Formula, Space group, Case, Functional, Remark, Result, expt.
AuCu3Zn4, P4/mmm, -, hybrid DFT (HSE06), -, density of states within about 0.4 eV of the Fermi level 0.210 states/eV per atom, -
LaCeNi₂Bi₂, No. 115, -, DFT (PBEsol), doubtful, density of states within about 0.4 eV of the Fermi level 1.451 states/eV per atom; largest spin moment on one atom 0.684 μB, -
V4CrCo, P4/mmm, -, DFT (PBEsol), -, density of states within about 0.4 eV of the Fermi level 1.048 states/eV per atom, -
LaNi₂In, No. 194, "Y substituting for La (Y_La), 1 out of 8", BEEF-vdW, -, density of states within about 0.4 eV of the Fermi level 0.715 states/eV per atom, -
CaPdGa₂Si, No. 5, -, AM05, -, density of states within about 0.4 eV of the Fermi level 0.316 states/eV per atom, -
USb₂, No. 129, -, r²SCAN+SOC, -, "density of states within about 0.4 eV of the Fermi level 1.205 states/eV per atom; largest spin moment on one atom 1.942 μB; largest orbital moment on one atom, in size 2.070 μB", "ordered moment 1.9 μB (single crystal, for U, elastic neutron scattering)"
HfNbCr4, F-43m, "V substituting for Cr, 1 in 16", DFT (PBEsol), -, density of states within about 0.4 eV of the Fermi level 0.719 states/eV per atom, -
Zr₃RuZn₂, No. 123, -, LDA (VWN), -, density of states within about 0.4 eV of the Fermi level 0.573 states/eV per atom, -